DFT results

GGA-PBE run on Si4TiZr [No. 22], (110) surface, 6.4 Å film (remark: doubtful: it includes the strain energy of another functional's geometry) finished: specific surface energy = 2.10 J/m^2
DFT-LDA run on BN (boron nitride) [No. 187], two-dimensional crystal, 1 layer finished: hole conductivity effective mass (directional harmonic mean) = 0.617 m_0
GGA-PBE run on Ge2N2O [No. 36] finished: lattice parameter a = 9.435 Å, length of lattice vector b = 5.843 Å, c = 5.183 Å, crystal density = 4.400 g/cc, mean NN distance = 1.805 Å, shortest nearest-neighbor distance = 1.781 Å; vs expt.: a = 9.312, b = 5.755, c = 5.105 Å (time-of-flight neutron diffraction, on the paper's own axes)
r2SCAN meta-GGA run on Ag3Pt [No. 221], (111) surface, 4.6 Å film (remark: doubtful: it includes the strain energy of another functional's geometry) finished: specific surface energy = 1.12 J/m^2